rev-vdW-DF2 run on InNbS3 (space group P21/m) finished: energy of formation = -0.89 eV/atom
r2SCAN run on KNbSe2 (space group P63/mmc) finished: lattice constant a = 3.613 Å, lattice constant c = 16.23 Å, density = 5.246 g/cm³, mean distance to the nearest neighbour = 2.784 Å; vs measured: a = 3.48, c = 17.04 Å (diffraction)
PBEsol run on BaIrPb (space group #129), at 2 gigapascals finished: volume = 27.1 Å³/atom
PBEsol run on Mo3Ru4Co (space group #35) finished: lowest optical phonon at the zone centre (negative if imaginary) = 79.69 cm⁻¹
MACE-MPA-0 (machine-learned potential) run on C15 ZrCr2 finished: longitudinal speed of sound in a polycrystal = 5.845 km/s, transverse speed of sound in a polycrystal = 2.331 km/s, elastic Debye temperature = 316.2 K
PBEsol run on Be2HgZn2Se5 (space group #160), [11-20] axis strained by +1.5%, remaining dimensions unchanged finished: hole mass (harmonic mean over directions) = 0.346 m_e, energy relative to the unstrained cell = 1.378 meV/atom, uniaxial stress, positive in tension = 1.466 GPa
EAM (force field) run on Al4Ni3Ag (space group #115), uniaxial [001] strain of +1.6% finished: energy relative to the unstrained cell = 0.747 meV/atom, uniaxial stress, positive in tension = 1.035 GPa
r2SCAN run on Ga4AlN2As3 (space group #160), at 5 gigapascals finished: change in volume = -4.628 %